DFT results

| Compound | Symmetry | Case | Functional | Result | observed |
|---|---|---|---|---|---|
| 2H-BaNiO3 | P6_3/mmc | temperature: 300, mass of: Ba, mass: 40.0 | Boltzmann equation in r2SCAN+U+rVV10, with Ba's mass set to 40 | average lattice thermal conductivity at 300 K (BTE, r2SCAN+U) with the atomic mass of one element changed 13.53 W m-1 K-1; largest principal value of the r2SCAN+U BTE lattice thermal conductivity tensor at 300 K after mass substitution on one element 32.37 W m-1 K-1; κ_lat along the lowest-conductivity axis (T = 300 K, BTE, r²SCAN+U, mass of one atomic species changed) 4.12 W m-1 K-1; ratio of κ_ph in the most conductive direction to that in the least conductive at 300 K with one element assigned a different mass (BTE, r2SCAN with Hubbard U) 7.86; directionally averaged lattice thermal conductivity of the isotopically pure crystal at 300 K from the Boltzmann transport equation using r²SCAN+U, with an altered atomic mass for one element 14.13 W m-1 K-1; mean relative phonon linewidth at 300 K (BTE, r2SCAN+U, one element's mass changed) 1.63 % | - |
| Ir6La4O19(211) slab | I23 | - | r²SCAN | surface energy σ 1.4 J/m^2 | - |
| Cd3Cs2Te4 | P2/c | - | r2SCAN+rVV10 | volume 38 A^3/atom | Cd3Cs2Te4 (Ibam): volume 37.08 Å³/atom (diffraction) |
| BaSr2Al2Ge2 | Immm | - | phonons alone in r2SCAN, at 300 K | electron MFP at 300 K from r²SCAN 6.7 nm | - |